Simulation summary

crystal	space group	system	functional	remark	result	experimental value
SiO<sub>2</sub>	Cmcm, #63	+1% (100) biaxial strain	Tersoff (force field)	-	volume per atom 19.8 Å^3/atom	unstrained SiO2 (P3221): volume 12.56 Å³/atom (diffraction)
Ti2CN	R-3m	+3% biaxial strain in the (0001) plane, other dimensions held	DFT-PBEsol	-	density of states within about 0.2 eV of the Fermi energy 0.339 states/eV per atom; mean Fermi velocity ⟨v<sub>F</sub>⟩ 5.760 10⁵ m/s; E(ε) − E(0) 34.46 meV per atom; average in-plane normal stress (+ tensile, − compressive) 18.32 GPa	-
ordered Sn<sub>0.2</sub>Si<sub>0.8</sub>C	Imm2, #44	-0.5% (001) biaxial strain	DFT (LDA)	-	average electron effective mass 0.30 m_e	-
breithauptite (NiSb)	P63/mmc	-	DFT-PBEsol	-	density of states within about 0.2 eV of the Fermi energy 0.503 states/eV per atom; mean Fermi velocity ⟨v<sub>F</sub>⟩ 6.154 10⁵ m/s	-
ordered In<sub>0.25</sub>Al<sub>0.75</sub>N	P3m1, #156	-2% (0001) biaxial strain	DFT-PBEsol	-	volume per atom 11.3 Å^3/atom	-
ordered AlAs<sub>0.75</sub>Sb<sub>0.25</sub>	R3m, #160	+2.4% (10-10) biaxial strain	DFT (LDA)	doubtful: the gap is so narrow that the bands may be inverted	average electron effective mass 0.08 m_e	-
potassium scandium titanium oxide (KScTi<sub>2</sub>O<sub>6</sub>)	P4/mmm, #123	-	DFT (r2SCAN)	without LO-TO splitting	highest optical phonon frequency at Γ 851 cm-1	-
ordered Hf<sub>0.25</sub>Zr<sub>0.75</sub>S<sub>2</sub>	P-4m2, #115	-	SevenNet-0 (machine-learned potential)	-	bulk modulus 116 GPa	-
tin arsenide (Sn<sub>3</sub>As<sub>4</sub>)	I-43d, #220	-	rev-vdW-DF2	-	energy per atom referenced to the P63/m structure -69.00 meV per atom	-
zinc indium tin oxide (ZnIn<sub>2</sub>SnO<sub>6</sub>)	P-6m2, #187	-	PET-OMAD-S (machine-learned potential)	-	volume per atom 12.7 Å^3/atom	-
Ni2Cu3	C2/m	-3% biaxial strain in the (001) plane	DFT (LDA)	-	volume per atom 10.2 Å^3/atom	-
ordered Hf<sub>0.25</sub>Ti<sub>0.75</sub>Si<sub>0.5</sub>Ge<sub>0.5</sub>	Pm, #6	-1% [100] uniaxial strain	DFT-PBE	-	volume per atom 16.1 Å^3/atom	-
titanium tungsten aluminum carbide (TiWAlC)	P-3m1, #164	-	DFT (LDA)	-	lattice constant a 2.990 Å; c lattice constant 13.46 Å; density 8.628 g/cc; mean nearest-neighbor separation 2.255 Å	-
InGaAl2P4	R3m	+1.5% uniaxial strain along [0001]	DFT-PBEsol	-	average electron effective mass 0.33 m_e	-
titanium oxide (TiO<sub>2</sub>)	P4<sub>2</sub>/nmc, #137	-	DFT-PBE	-	volume per atom 10.2 Å^3/atom	TiO2 (P42/mnm): volume 10.41 Å³/atom (diffraction)
ordered Ta<sub>0.5</sub>Nb<sub>0.5</sub>P	Imm2, #44	+3% (100) biaxial strain	DFT-PBE	-	computed VBM–CBM gap 0.00 eV	-
tungsten titanium oxide (WTiO<sub>4</sub>)	Cmmm, #65	+1% [010] uniaxial strain	PET-MAD-S 1.6 (machine-learned potential)	-	volume per atom 10.9 Å^3/atom	-
strontium iron tantalum oxide (Sr<sub>2</sub>FeTaO<sub>6</sub>)	P4/mmm, #123	+4.5% shear deformation between [100] and [001]	MACE-MPA-0 (machine-learned potential)	-	E(ε) − E(0) 6.014 meV per atom; tangential stress 3.302 GPa	-
lithium silver chloride (LiAg<sub>3</sub>Cl<sub>4</sub>)	P-43m, #215	-	optB88-vdW	-	single-crystal elastic constant C11 32.01 GPa; single-crystal elastic constant C12 31.68 GPa; single-crystal elastic constant C44 -2.70 GPa	-
ordered Sn<sub>0.25</sub>Ge<sub>0.25</sub>Si<sub>0.5</sub>O<sub>2</sub>	Pmmm, #47	under uniaxial strain of +2.4% in the [010] direction, other dimensions fixed	MACE-MPA-0+D3(BJ) (machine-learned potential)	-	E(ε) − E(0) 8.091 meV per atom; longitudinal stress in uniaxial tension (+) or compression (−) 10.93 GPa	-
gamma TiAl	-	-	DFT-PBEsol	-	single-crystal elastic constant C13 91.22 GPa; single-crystal elastic constant C33 176.7 GPa; single-crystal elastic constant C44 120.5 GPa	-
Ti-Nb-Ru compound Ti<sub>3</sub>Nb<sub>2</sub>Ru<sub>5</sub>	P2/m, #10	+1.6% [100] uniaxial strain	DFT (r2SCAN)	-	volume per atom 15.1 Å^3/atom	-
monoclinic HfO2	P21/c	at 6 GPa	DFT-PBEsol	-	average electron effective mass 1.19 m_e	-
lead magnesium sulfide (PbMgS<sub>2</sub>)	R-3m, #166	-	AM05	-	directional harmonic mean hole mass ⟨1/m<sub>h</sub>*⟩⁻¹ 0.330 m_e	-